DFT results

| Crystal | Symmetry | System | Method | Remark | Result | expt. |
|---|---|---|---|---|---|---|
| chalcopyrite magnesium germanium diphosphide | - | - | WC | - | median photon energy of the optical transitions 4.052 eV | - |
| W$_3$Si$_5$C$_8$ | P3m1 | - | PBEsol | - | formation energy from the elements 0.19 eV atom⁻¹ | - |
| Ba$_3$SrFe$_2$Se$_9$ | P3m1 | - | LDA+U | not the ground state | magnetization M 0.00 μ_B/atom | - |
| ZnSnSb2 | I-42d | +2.4% uniaxial strain along [110] | HSE06 | - | calculated smallest direct gap 0.367 eV | unstrained ZnSnSb2 (chalcopyrite, I-42d): band gap = 0.4 eV (298 K) |
| Ru$_2$Co$_{11}$NiZn$_2$ | I4/mmm | +2% biaxial strain in the (001) plane, other dimensions held | PBEsol | - | mean nearest-neighbour (NN) spacing 2.504 Å; minimum distance from Zn to its nearest neighbors 2.524 Å; maximum first-shell Zn–neighbour separation r$_{max}$ 2.552 Å | - |
| PtPdSi$_2$ | P2$_1$/m | - | MACE-MPA-0 (machine-learned potential) | without LO-TO splitting | highest Γ-point phonon frequency 349 cm^-1 | - |
| Sr$_2$MnZnO$_2$SeS | P3m1 | - | r2SCAN | - | mean atomic volume 20.5 Å³/atom | - |
| VAu | P4/mmm | - | r2SCAN | - | unit-cell parameter c 4.123 Å; ρ 12.94 g/cc | - |
| AgAl | P213 | - | HSE06 | - | calculated bandgap 0.00 eV | - |
| Mg2SnSi2O8 | C2/m | - | r2SCAN | doubtful | hole effective mass (harmonic mean over directions) 2.838 m_e | - |
| MgSiSe$_3$ | C2/c | - | r2SCAN | - | ρ 4.060 g/cc; mean nearest-neighbour (NN) spacing 2.338 Å; length of lattice vector a 12.63 Å; b lattice parameter 11.75 Å; unit-cell parameter c 6.581 Å; β (conventional cell) 104.2 ° | - |
| FePt3Ni12 | P4/mmm | - | PBEsol | - | mean atomic volume 11.4 Å³/atom | - |
| Hf$_2$NbB$_4$ | Immm | - | MS0 | - | mean atomic volume 11.1 Å³/atom | - |
| MnFeGe | Pmmn | +1.6% biaxial strain in the (001) plane | PBEsol | - | total energy per atom referenced to zero strain 5.064 meV per atom; direction-averaged in-plane stress σ$_{ip}$ (positive for tension) 4.121 GPa | - |
| HfTe$_2$ (hafnium(IV) telluride) | P6$_3$/mmc | - | PET-OMat-S (machine-learned potential) | doubtful: it includes the strain energy of another functional's geometry | formation energy from the elements -0.70 eV atom⁻¹ | - |
| ScCu4As2 | P42/mnm | - | PBEsol | - | DOS near E$_F$ (about ±0.4 eV) 0.315 states/eV per atom | - |
| Sr3Ir7Cu2 | R-3m | at 2.5 GPa | PBEsol | doubtful | DOS near E$_F$ (about ±0.4 eV) 0.965 states/eV per atom | - |
| Cd$_2$Hg$_3$S$_2$Te$_3$ | Imm2 | at 6 GPa | HSE06 | - | DOS near E$_F$ (about ±0.2 eV) 0.229 states/eV per atom | - |
| SrZrSb | I4/mmm | +2.4% biaxial strain in the (001) plane | PBEsol | - | mean atomic volume 29.3 Å³/atom | - |
| TaCu$_3$Al | Cmcm | - | PBEsol | - | B$_0$ 174 GPa | - |
| Fe$_3$Ge | Fm$\bar{3}$m | - | WC | - | DOS near E$_F$ (about ±0.2 eV) 0.786 states/eV per atom; average Fermi velocity 2.680 10⁵ m/s; degree of spin polarisation around E$_F$ -15.43 %; largest single-site spin moment (m$_{max}$) 2.514 Bohr magnetons | Fe3Ge (Pm-3m): ordered moment = 2.2 μB (for Fe, magnetization and Mossbauer spectroscopy) |
| C$_{16}$H$_{20}$S$_2$ | P$\bar{1}$ | at 4 GPa | PBEsol+D3(BJ) | - | calculated smallest direct gap 2.202 eV | - |
| simple hexagonal elemental silicon | - | started as Cmcm | HSE12 | - | mean atomic volume 14.6 Å³/atom | Si (Fd-3m): volume = 20.02 Å³/atom (300 K, diffraction) |
| MgBe$_3$Ge$_4$P$_8$ | C2 | -1.5% biaxial strain in the (001) plane | HSE06 | - | calculated smallest direct gap 1.623 eV; hole effective mass (harmonic mean over directions) 0.316 m_e; total energy per atom referenced to zero strain 5.239 meV per atom; direction-averaged in-plane stress σ$_{ip}$ (positive for tension) -2.998 GPa | - |
| Nb$_5$Se$_2$ | I4/mmm | - | r2SCAN+D3(BJ) | - | ρ 7.955 g/cc; mean nearest-neighbour (NN) spacing 2.731 Å; length of lattice vector a 3.348 Å; unit-cell parameter c 23.18 Å; average Se-site bond length (9 nearest neighbors) 2.979 Å | - |
| Tl$_2$AsBi | I$\bar{4}$2d | +1.2% biaxial strain in the (110) plane | PET-OMat-S (machine-learned potential) | - | total energy per atom referenced to zero strain 2.110 meV per atom; direction-averaged in-plane stress σ$_{ip}$ (positive for tension) 0.705 GPa | - |
| Al3Sb2As | Cmcm | - | HSEsol | - | DOS near E$_F$ (about ±0.4 eV) 0.250 states/eV per atom | - |
| Al4B2As5Sb | P3m1 | - | r2SCAN | - | formation energy from the elements -0.15 eV atom⁻¹ | - |
| Hf$_3$Fe$_2$Ni | P4/mmm | - | PBEsol | - | calculated bandgap 0.00 eV | - |
| Pd$_6$AuLi | P4/mmm | - | r2SCAN | - | mean atomic volume 14.9 Å³/atom | - |
| Li$_2$CdPbO$_4$ | P2/m | - | r2SCAN | - | calculated bandgap 1.08 eV | - |
| Sc2Ge2O5 | P-3m1 | - | LDA | - | R at 589 nm 24.95 %; index of refraction n for 589 nm light 2.944; extinction coefficient k at 589 nm 0.370; index of refraction n for 193 nm light 1.984; extinction coefficient k at 193 nm 1.960 | - |